{"formula": "CuH2O5Se", "sg": "P-1", "case": "V_{O}^{0} center (site 5 of 5), 36-atom host supercell", "xc": "r2SCANh", "remark": "doubtful", "computed max. energy gap near EF [eV]": 2.346}
{"formula": "Al2Co4NbTi", "sg": "P-4m2", "xc": "r2SCAN", "DOS within ~0.4 eV of EF [states/eV per atom]": 0.773}
{"formula": "silicon telluride (Si2Te3)", "sg": "P-31m", "case": "2D sheet, 1 ML", "xc": "HSE06", "remark": "doubtful: it includes the strain energy of another functional's geometry", "E_form [eV/atom]": 0.01}
{"formula": "BGa2P3(11-20)", "sg": "P3m1", "case": "slab thickness = 7.3 Å", "xc": "TM", "EA [eV]": 4.42}
{"formula": "Ni4Pd5(001)", "sg": "Immm", "case": "slab thickness = 10.8 Å", "xc": "PBEsol", "DOS within ~0.2 eV of EF [states/eV per atom]": 1.661, "spin polarisation in the vicinity of the Fermi level [%]": -73.33, "largest local magnetic moment (spin contribution) [μ_B]": 0.903}
{"formula": "AuNiZn6", "sg": "P4/mmm", "case": "V_{Zn}^{0} center (next to 4 Ni and 8 Zn), 32-atom host supercell", "xc": "HSE06", "DOS within ~0.4 eV of EF [states/eV per atom]": 0.234}
{"formula": "BPt2", "sg": "P63/mmc", "case": "Au_{Pt} center, 1 out of 16", "xc": "PBEsol", "substitution energy E_sub [eV]": 0.65}
{"formula": "Mo3Nb2Ta(010)", "sg": "Amm2", "case": "slab thickness = 6.4 Å", "xc": "HSEsol", "DOS within ~0.2 eV of EF [states/eV per atom]": 0.893}
{"formula": "KCaBrI2", "sg": "P21/m", "case": "(010) surface, 9.1 Å film", "xc": "LDA", "ionization potential [eV]": 5.98}
{"formula": "Hf2Mg3N6Ta", "sg": "C2/m", "case": "Hf_{Mg}^{0} center (site 1 of 2), relative to the pure elements, supercell of 36 atoms", "xc": "HSE06", "remark": "doubtful: it includes the strain energy of another functional's geometry", "E_form [eV]": -1.48}
{"formula": "Au8Ca3Si3", "sg": "P-1", "case": "Cu_{Au} center (site 4 of 4), 1 out of 16", "xc": "PBEsol", "DOS within ~0.4 eV of EF [states/eV per atom]": 0.365}
{"formula": "Ga2Pd2YZn(11-20)", "sg": "P-3m1", "case": "slab thickness = 8.5 Å", "xc": "r2SCAN+SOC", "remark": "doubtful", "DOS within ~0.2 eV of EF [states/eV per atom]": 0.446}
{"formula": "Ga5YZn", "sg": "P4/mmm", "case": "V_{Zn}^{0} center, 28-atom host supercell", "xc": "r2SCAN+D3(BJ)", "DOS within ~0.4 eV of EF [states/eV per atom]": 0.317}
{"formula": "OsSi3Th(100)", "sg": "I4mm", "case": "slab thickness = 10.5 Å", "xc": "HSE06", "electron work function [eV]": 4.18}
{"formula": "As2FeLiO7", "sg": "C2", "case": "Bi_{As} center, 1 out of 6", "xc": "r2SCAN", "M_tot per cell [μ_B]": 15, "largest local magnetic moment (spin contribution) [μ_B]": 4.146}
{"formula": "Ga3In2P5(100)", "sg": "I-4m2", "case": "slab thickness = 5.9 Å", "xc": "HSEsol+SOC", "remark": "doubtful: it includes the strain energy of another functional's geometry", "surface energy σ [J m-2]": 0.90}
{"formula": "NiAl2", "sg": "Immm", "case": "(100) surface, 7.8 Å film", "xc": "PBEsol", "electron work function [eV]": 4.62}
{"formula": "rutile VO2", "sg": "P42/mnm", "xc": "MACE-MPA-0 (machine-learned potential)", "cell volume per atom [Å3/atom]": 10.3, "lab value": "volume = 9.77 Å³/atom (diffraction)"}
{"formula": "AgSrTe3V", "sg": "P21/m", "case": "neutral vanadium antisite on the Ag site, 24-atom host supercell", "xc": "HSE06", "DOS within ~0.4 eV of EF [states/eV per atom]": 0.033, "spin polarisation in the vicinity of the Fermi level [%]": 88.25, "M_tot per cell [μ_B]": 12, "largest local magnetic moment (spin contribution) [μ_B]": 2.700}
{"formula": "GaSb3Zr2", "sg": "P-4m2", "case": "Zr_{Sb}^{0} center (9-fold site), relative to the pure elements, supercell of 24 atoms", "xc": "PBEsol", "E_form [eV]": 2.63}
{"formula": "AuScSn(10-10)", "sg": "P63mc", "case": "slab thickness = 11.8 Å", "xc": "HSEsol", "DOS within ~0.2 eV of EF [states/eV per atom]": 0.286}
{"formula": "MgO6V2Zn", "sg": "Amm2", "xc": "DD-PBE0", "largest local magnetic moment (spin contribution) [μ_B]": 1.026}
{"formula": "CaCu4In8", "sg": "C2/m", "xc": "r2SCAN+SOC", "DOS within ~0.4 eV of EF [states/eV per atom]": 0.312}
{"formula": "FeGa5", "sg": "I4/mcm", "case": "Si substituting for Ga (2-fold site), 1 in 20", "xc": "WC", "remark": "doubtful", "M_tot per cell [μ_B]": 1.02}
{"formula": "Ge2Ru2Yb", "sg": "I4/mmm", "case": "V_{Ge}^{0} center, 25-atom host supercell", "xc": "HSE12s", "remark": "doubtful", "DOS within ~0.4 eV of EF [states/eV per atom]": 0.378}
{"formula": "F8Zn2Zr(001)", "sg": "C2/m", "case": "slab thickness = 8.5 Å", "xc": "r2SCAN", "computed lowest direct bandgap [eV]": 5.552}
{"formula": "12H-cadmium iodide", "sg": "P-3m1", "case": "2D sheet, 3-layer", "xc": "N12", "computed electronic band gap [eV]": 2.37, "lab value": "bulk CdI2 (phase not stated): band gap = 3.5 eV"}
{"formula": "TaW5", "sg": "C2/m", "case": "(100) surface, 14.3 Å film", "xc": "HSE12s", "electron work function [eV]": 4.06}
{"formula": "barium titanate (BaTiO3)", "sg": "Amm2", "case": "Ir_{Ti} center, 25% Ir substitution", "xc": "PBEsol", "a-axis length [Å]": 3.970, "cell parameter along the b axis [Å]": 5.616, "lattice constant c [Å]": 5.616, "⟨d⟩ from the doped site to its 6 NNs [Å]": 2.001, "change in average atomic volume [%]": -1.286}
{"formula": "Ca2Pd2Au3", "sg": "C2/m", "xc": "r2SCAN", "cell volume per atom [Å3/atom]": 20.2}
{"formula": "Cd3Se3TeZn", "sg": "Pm", "case": "Au_{Zn} center, 1 out of 4", "xc": "PBEsol", "substitution energy E_sub [eV]": 1.91}
{"formula": "Mg2Pt3Sc2", "sg": "R-3m", "case": "Sc_{Pt}^{0} center (14-fold site), 49-atom host supercell", "xc": "r2SCAN+SOC", "DOS within ~0.4 eV of EF [states/eV per atom]": 0.457}